Computed values

Nb₂WC₂ in R3m, no. 160 / DFT-HSE06 / atomic volume 12 A^3/atom
Fr₂Ga₂P₂O in C2/m, no. 12 / r²SCANh / atomic volume 26 A^3/atom
Li₂TeF₆ in P3̄1m, no. 162 / LDA+U / atomic volume 11 A^3/atom
YRhPtAu in Pmmm, no. 47 / MS-B86bl / atomic volume 17 A^3/atom
MgZnO2 in Pmmn, at 12 GPa / DFT-PBEsol / atomic volume 9 A^3/atom
WPtGe in P4/nmm, no. 129 / DFT-r2SCAN / atomic volume 16 A^3/atom
marcasite FeS₂, +0.75% (001) biaxial strain / PET-OMat-S (machine-learned potential) / atomic volume 14 A^3/atom [measured: unstrained FeS2 (Pnnm): volume 13.61 Å³/atom (diffraction)]
reidite-type HfSiO₄, -1.2% (110) biaxial strain / OFR2 / atomic volume 9 A^3/atom [measured: unstrained HfSiO4 (I41/amd): volume 10.73 Å³/atom (diffraction)]
Nb₃Au₂ in I4/mmm, no. 139, +1.2% (001) biaxial strain / DFT-HSE06 / atomic volume 18 A^3/atom [measured: unstrained Nb3Au2 (I4/mmm): volume 17.34 Å³/atom (diffraction)]
Ba₂ScTiO₆ in Fm3̄m, no. 225 / DFT (LDA) / atomic volume 13 A^3/atom
CdZnSeTe in Pmm2, no. 25, +1% (001) biaxial strain / Stillinger-Weber (force field) / atomic volume 28 A^3/atom
Cs₄H₃F in I4/mmm, no. 139 / r²SCAN+SOC / atomic volume 31 A^3/atom
CuZn₃ in I4/mmm, no. 139 / optB86b-vdW / atomic volume 13 A^3/atom
CrO in P4₂/mmc, no. 131 / LDA+U (remark: not the ground state; doubtful) / atomic volume 12 A^3/atom
CsSnF2Br in Cm / PBEsol+D3(BJ) / atomic volume 27 A^3/atom
B2 VRu / DFT-PBEsol / atomic volume 13 A^3/atom [measured: volume 13.37 Å³/atom (diffraction)]
RbSrBi in P4/nmm / DFT-r2SCAN / atomic volume 48 A^3/atom
InAl3P3As in P3m1 / DFT-PBEsol / atomic volume 22 A^3/atom
SrPdCd₄ in F4̄3m, no. 216 / SevenNet-0 (machine-learned potential) / atomic volume 24 A^3/atom
MgScCu3Ag in R3m / PET-OMat-S (machine-learned potential) / atomic volume 16 A^3/atom
ordered MgTe₀.₅Se₀.₅ in P4/nmm, no. 129, 4:4 superlattice / MS-PBEl / atomic volume 24 A^3/atom
Ba4SbAs in Cmcm / DFT-PBEsol / atomic volume 38 A^3/atom
Fe₆AlGe in P4/mmm, no. 123 / DFT-PBEsol / atomic volume 12 A^3/atom
1T-PdTe₂, under uniaxial strain of -1.5% in the [0001] direction / DFT-PBEsol / atomic volume 24 A^3/atom [measured: unstrained PdTe2 (P-3m1): volume 23.90 Å³/atom (113 K, diffraction)]
Ta₂AlW₆Ti₃ in Imm2, no. 44 / DFT-PBEsol / atomic volume 16 A^3/atom
HfTiZnIn in P4mm, no. 99 / r²SCAN-L / atomic volume 18 A^3/atom
ordered GeSe₀.₅Te₀.₅ in R3m, no. 160, +2% (0001) biaxial strain / DFT (LDA) / atomic volume 26 A^3/atom
Li₂InRhO₄ in P2/m, no. 10 / DFT-HSE06 / atomic volume 10 A^3/atom
Co2VSi3 in P-4m2 / DFT-HSE06 / atomic volume 13 A^3/atom
Ga₅AlP₄As₂ in P3m1, no. 156, under uniaxial strain of +1% in the [112̄0] direction / DFT (LDA) / atomic volume 21 A^3/atom
Zr₂Ir₃Cd₂ in R3̄m, no. 166, under uniaxial strain of -2.4% in the [11̄00] direction / DFT-PBEsol / atomic volume 18 A^3/atom
hexagonal GaN, under uniaxial strain of -1.2% in the [11̄00] direction / GFN1-xTB (tight binding) / atomic volume 13 A^3/atom [measured: unstrained GaN (P63mc): volume 11.52 Å³/atom (diffraction)]